DFT results

B2 PdAl by r²SCANh => lattice constant a 3.045 Å [expt.: a = 3.03 Å (B2, phase stable above 700 C)]
rhombohedral K2Mg(CO3)2 in R-3m, no. 166 by vdW-DF3-opt2 => lattice constant a 5.166 Å, lattice constant c 17.008 Å [expt.: a = 5.155, c = 17.31 Å (298 K, synchrotron powder XRD)]
fluorite-type CoSi2 by r²SCAN+D4 => lattice constant a 5.299 Å [expt.: a = 5.365 Å]
inverse spinel NiFe2O4 in Imma, no. 74 by r²SCAN+D3 (remark: D3 may have made this false) => lattice constant a 5.872 Å, lattice constant b 5.871 Å, lattice constant c 8.243 Å
HgSO4 in Pmn21 by revPBE (remark: it relaxed far from the starting structure) => lattice constant a 6.409 Å, lattice constant b 6.157 Å, lattice constant c 5.647 Å [expt.: a = 6.581, b = 4.785, c = 4.821 Å (diffraction, on the paper's own axes)]
Ruddlesden-Popper Sr2TiO4 by DFT (PBE) => lattice constant a 3.919 Å, lattice constant c 12.656 Å [expt.: a = 3.88, c = 12.6 Å (K2NiF4 type, X-ray diffraction)]
orthorhombic Ba2HgS5 in Pnma, no. 62 by r²SCANh => lattice constant a 12.228 Å, lattice constant b 8.718 Å, lattice constant c 8.423 Å [expt.: a = 12.19, b = 8.677, c = 8.371 Å (293 K, diffraction, on the paper's own axes)]
euclase (BeAlSiO4(OH)) by optB86b-vdW => lattice constant a 4.655 Å, lattice constant b 14.379 Å, lattice constant c 4.805 Å, cell angle β 100.21 degrees [expt.: c = 4.633 Å (euclase, monoclinic, single crystal, 300 K, P21/a setting, single-crystal XRD, on the paper's own axes)]